Ca3AuSn2 in P4/mmm by DFT-PBEsol → volume 26 Å³/atom
tetragonal AgCoBa2C in P4/mmm by MACE-MPA-0 (machine-learned potential) → volume 26 Å³/atom
rhombohedral InYS3 in R3c by DFT (LDA) → volume 23 Å³/atom
monoclinic Ni4PtCo in P2/m by r2SCAN+rVV10 → volume 11 Å³/atom
tetragonal Al4TiAg3 in P4/mmm by DFT-PBEsol → volume 16 Å³/atom
Sr2MnMgO2Se2 in Cm by DFT-r2SCAN → volume 22 Å³/atom
orthorhombic MoNb5 in Cmmm by r2SCAN+SOC → volume 18 Å³/atom
HfZr3Pd2 in P4mm, at 8 GPa by r2SCAN+SOC → volume 19 Å³/atom
Mg2Zn4SeS4Te in P3 by DFT-r2SCAN → volume 23 Å³/atom
orthorhombic W4TaAl in Cmmm by EAM (force field) → volume 17 Å³/atom
cubic ZnMg3Te4 in P-43m by DFT-PBEsol → volume 32 Å³/atom
tetragonal HgCuAuSiS4 in I-4 by DFT-HSE06 → volume 21 Å³/atom
tetragonal Al3IrFe2 in P4/mmm by SevenNet-l3i5 (machine-learned potential) → volume 12 Å³/atom
InAlSb2 in P-4m2, at 1 GPa by DFT-PBEsol → volume 31 Å³/atom
orthorhombic Rh3Ca2 in Immm by DFT-r2SCAN → volume 20 Å³/atom
L12 Ni3Ti in Pm-3m by MS-PBEl → volume 11 Å³/atom; vs measured: Ni3Ti (P63/mmc): volume = 11.67 Å³/atom (diffraction)